DFT results

Compound  Symmetry  System  Theory  Remark  Result  measured
AgHgPS₂O₂  C2  -  MACE-MPA-0 (machine-learned potential)  -  average volume per atom 20.6 Å³/atom  -
Nb₂Au₃  I4/mmm  -  PET-MAD-S 1.6 (machine-learned potential)  -  E_f -0.15 eV/atom  -
B₇N₄P₃  I4̄m2  under uniaxial strain of +3% in the [100] direction  GFN1-xTB (tight binding)  -  direction-averaged hole mass m_h (harmonic mean) 0.528 m₀; total energy per atom referenced to zero strain 11.38 meV/atom; uniaxial stress (tension positive) 14.27 GPa  -
MoNiAg₂Al₆  Amm2  under uniaxial strain of -1% in the [100] direction  EAM (force field)  doubtful: it relaxed to a cell whose proportions differ from the given one's by over 8%  total energy per atom referenced to zero strain 0.423 meV/atom; uniaxial stress (tension positive) -0.798 GPa  -
Sc₅P₄Se  Immm  -  PBEsol  -  calculated E_gap 0.00 eV  -
antimony telluride  P3̄m1  under uniaxial strain of +2% in the [11̄00] direction  rev-vdW-DF2  -  average volume per atom 33.8 Å³/atom  unstrained Sb2Te3 (R-3m): volume 31.97 Å³/atom (302 K, diffraction)
MgSiB₄  P6/mmm  -  HSE06  -  calculated E_gap 0.00 eV  -
La₃Al₁₅Si₅O₃₇  Cc  -  PBEsol  doubtful: the cell isn't fully relaxed  isotropic aggregate V_S 3.790 km s⁻¹; θ_D^el 579.3 K  -
TiPd₃  Pmmn  +3% (001) biaxial strain  MACE-MPA-0 (machine-learned potential)  -  average volume per atom 15.8 Å³/atom  unstrained TiPd3 (Pm-3m): volume 13.94 Å³/atom (diffraction)
Ni6Al5Si  Cmmm  -  HSE06  -  calculated E_gap 0.00 eV  -
LuGeSi  Cmcm  -  MACE-MPA-0 (machine-learned potential)  -  bulk modulus K 89 GPa  -
AuCu₂GaS₄  I4̄2m  +2% (001) biaxial strain  MS2  -  electronic density of states near the Fermi level (within about 0.2 eV) 0.635 states/eV per atom  -
NaNCO  R3m  at 12 GPa  GW (G₀W₀@PBE)  -  calculated minimum vertical band gap 8.077 eV  -
NbRu₃  I4/mmm  under uniaxial strain of -1.2% in the [001] direction  SevenNet-l3i5 (machine-learned potential)  -  total energy per atom referenced to zero strain 0.401 meV/atom; uniaxial stress (tension positive) -0.681 GPa  -
Zr5S4Se6  P3m1  -  rev-vdW-DF2  -  E_f -1.50 eV/atom  -
Cr₃Mn  Cmcm  cell parameters taken from Cr₃Ru  PBEsol  -  calculated E_gap 0.00 eV  -
Al3Ga4P6As  R3m  -  MACE-MPA-0 (machine-learned potential)  -  lowest Γ-point phonon frequency excluding acoustic modes (imaginary reported as negative) 42.39 cm-1  -
MgCd2Hg2Te5  Imm2  +1.5% biaxial strain in the (001) plane  HSE06  -  average volume per atom 35.3 Å³/atom  -
Cs₂Li₄ReO₆  P3̄m1  -  r²SCAN  -  net magnetization 0.08 μ_B/atom  -
C₂F₆S  P2₁/m  -  r2SCAN+D3(BJ)  doubtful: it includes the strain energy of another functional's geometry  E_f -1.13 eV/atom  -
NbSeSH  R3m  uniaxial [112̄0] strain of -4.5%, laterally clamped  r²SCAN  doubtful  electron effective mass m* 0.61 m₀  -
Mg2CuGaSe4  C2  -  PBEsol  -  total-energy difference E − E(ordered I4̄2m) -5.395 meV/atom  -
Co₆LiZnGa₄  I4/mmm  +1% (100) biaxial strain  r2SCAN+SOC  -  electronic density of states near the Fermi level (within about 0.4 eV) 0.667 states/eV per atom  -
SbGaO₃  Cm  -  r²SCAN  doubtful  electron effective mass m* 0.42 m₀  -
LaRuPtSi₂  P4/nmm  -  HSE06  -  E_f -1.16 eV/atom  -
ZnHg₄Se₂Te₃  I4̄m2  +0.5% (001) biaxial strain  r²SCAN  -  lattice parameter a 4.499 Å; unit-cell edge length c 31.46 Å; density 7.345 g/cm^3; mean nearest-neighbour (NN) spacing 2.708 Å; shortest bond length from Se to its first coordination sphere 2.707 Å; distance from Se to its farthest first-shell neighbor 2.708 Å  -
Cr₃WTi₂C₆  C2/m  under uniaxial strain of -3% in the [010] direction  PBEsol  -  average volume per atom 9.0 Å³/atom  -
BiTl2FeO6  R3  -  PBEsol  not the ground state  elastic stiffness constant C44 36.73 GPa; largest atomic spin magnetic moment 3.783 μB; Voigt-Reuss-Hill Poisson ratio ν_VRH 0.363; polycrystalline longitudinal sound velocity 4.295 km s⁻¹; isotropic aggregate V_S 1.992 km s⁻¹; θ_D^el 279.6 K  -
Nb₆MnMg  Pm3̄  cell parameters taken from Nb₆MnAl  r²SCAN  -  bulk modulus K 184 GPa  -
Sr₄P₂ClI  R3̄m  -  vdW-DF3-opt2  doubtful: it includes the strain energy of another functional's geometry  E_f -1.72 eV/atom  -
TiSn₂Se₆  R3̄  cell parameters taken from TiSn₂S₆  rev-vdW-DF2  -  electronic density of states near the Fermi level (within about 0.2 eV) 0.446 states/eV per atom  -
Ti₂TaNbCo₂Al₁₀  I4/mmm  -  GAM  -  electronic density of states near the Fermi level (within about 0.4 eV) 0.808 states/eV per atom  -